{"compound": "TiSnSe4", "space_group": "P2/m, #10", "system": "nanosheet, 1 layer", "method": "DFT-LDA", "work function φ [eV]": 5.71}
{"compound": "(11-20)-oriented CoAg surface", "space_group": "P-6m2, #187", "system": "4.1 Å film", "method": "GGA-PBE", "work function φ [eV]": 4.37}
{"compound": "(10-10)-oriented HfMoP surface", "space_group": "P-62m, #189", "system": "11.9 Å film", "method": "GGA-PBEsol", "work function φ [eV]": 3.98}
{"compound": "lautite (CuAsS)", "space_group": "Pnma", "system": "(001) surface, 8.0 Å film", "method": "r²SCAN", "work function φ [eV]": 5.00}
{"compound": "(110)-oriented HfPtSi surface", "space_group": "F-43m, #216", "system": "6.5 Å film", "method": "GGA-PBE", "work function φ [eV]": 4.13}
{"compound": "Ta2BP", "space_group": "R-3m", "system": "(11-20) surface, 5.0 Å film", "method": "r2SCAN+rVV10", "work function φ [eV]": 4.60}
{"compound": "W3Ge2Si4", "space_group": "Fmm2", "system": "(010) surface, 6.9 Å film", "method": "DFT-LDA", "work function φ [eV]": 4.58}
{"compound": "ScPdZn", "space_group": "Cmcm", "system": "(100) surface, 8.5 Å film", "method": "r²SCAN", "work function φ [eV]": 3.99}
{"compound": "(0001)-oriented trigonal tellurium surface", "space_group": "P3121, #152", "system": "10.0 Å film", "method": "HSE", "work function φ [eV]": 4.66, "experimental value": "Te (hexagonal, P3121): work function = 4.95 eV"}
{"compound": "(010)-oriented orthorhombic dicalcium germanide surface", "system": "9.6 Å film", "method": "GGA-PBEsol", "work function φ [eV]": 2.90}
{"compound": "(110)-oriented MnPdNiAl surface", "space_group": "P4mm, #99", "system": "8.3 Å film", "method": "WC", "work function φ [eV]": 4.52}
{"compound": "(110)-oriented Mg2PtAg surface", "space_group": "P4/mmm, #123", "system": "8.8 Å film", "method": "GGA-PBEsol", "work function φ [eV]": 4.08}
{"compound": "(010)-oriented Si2GeC surface", "space_group": "Cm, #8", "system": "5.2 Å film", "method": "optB88-vdW", "work function φ [eV]": 4.57}
{"compound": "ordered TaS0.5Se1.5", "space_group": "Pm, #6", "system": "nanosheet, 2 layers", "method": "DFT-LDA", "remark": "doubtful", "work function φ [eV]": 5.82}
{"compound": "(0001)-oriented ordered Mg0.75Cd0.25 surface", "space_group": "P63/mmc, #194", "system": "12.7 Å film", "method": "revPBE+D3(BJ)", "work function φ [eV]": 4.00}
{"compound": "(001)-oriented B1 hafnium nitride surface", "system": "9.1 Å film", "method": "PW91", "work function φ [eV]": 2.30, "experimental value": "HfN (Fm-3m): work function = 3.7 eV"}
{"compound": "NbWS3Se", "system": "nanosheet", "method": "GGA-PBE", "work function φ [eV]": 5.89}
{"compound": "(0001)-oriented Ni2In3 surface", "space_group": "P-3m1, #164", "system": "5.4 Å film", "method": "r2SCAN+SOC", "work function φ [eV]": 4.42}
{"compound": "(100)-oriented NiAl5 surface", "space_group": "Cmmm, #65", "system": "7.8 Å film", "method": "revPBE", "work function φ [eV]": 4.18}
{"compound": "(010)-oriented tungsten diphosphide surface", "space_group": "Cmc21, #36", "system": "22.3 Å film", "method": "GGA-PBEsol", "work function φ [eV]": 4.95}
{"compound": "(11-20)-oriented CoNiAl surface", "space_group": "P3m1, #156", "system": "5.2 Å film", "method": "GGA-PBEsol", "work function φ [eV]": 4.38}
{"compound": "(010)-oriented IrRhPd2 surface", "space_group": "C2/m, #12", "system": "6.8 Å film", "method": "DFT-LDA", "work function φ [eV]": 4.91}
{"compound": "TiZrPTe2", "space_group": "R3m, #160", "system": "nanosheet, 2 layers", "method": "DFT-LDA", "work function φ [eV]": 5.29}
{"compound": "NbSTe", "space_group": "R3m, #160", "system": "nanosheet, 1 layer", "method": "MS2", "remark": "doubtful", "work function φ [eV]": 5.02}
{"compound": "NbZrN2", "space_group": "P-6m2", "system": "(11-20) surface, 9.1 Å film", "method": "r²SCAN", "work function φ [eV]": 3.91}
{"compound": "(001)-oriented TaMo2 surface", "space_group": "Cmcm, #63", "system": "11.2 Å film", "method": "WC", "work function φ [eV]": 4.31}
{"compound": "Ni2PAsS2", "space_group": "P21", "system": "(001) surface, 5.6 Å film", "method": "GGA-PBE", "work function φ [eV]": 4.83}
{"compound": "(111)-oriented Pd3In surface", "space_group": "Pm-3m, #221", "system": "4.5 Å film", "method": "r²SCAN", "work function φ [eV]": 4.83}
{"compound": "(10-10)-oriented 1T-platinum ditelluride surface", "system": "14.0 Å film", "method": "PBE+D3(BJ)-ATM", "work function φ [eV]": 4.82, "experimental value": "PtTe2 (1T, P-3m1): work function = 4.65 eV (single crystal, (001) face, ultraviolet photoelectron spectroscopy)"}
{"compound": "molybdenum disulfide", "system": "point defect Fe_Mo in a sheet, 14.3% Fe", "method": "DFT-LDA", "work function φ [eV]": 4.98}
{"compound": "ZrTiN2", "space_group": "Pmmn", "system": "(010) surface, 8.9 Å film", "method": "GGA-PBEsol", "work function φ [eV]": 2.59}
{"compound": "(100)-oriented CaC2-type lutetium dicarbide surface", "system": "8.8 Å film", "method": "revPBE+D3(BJ)", "work function φ [eV]": 3.19}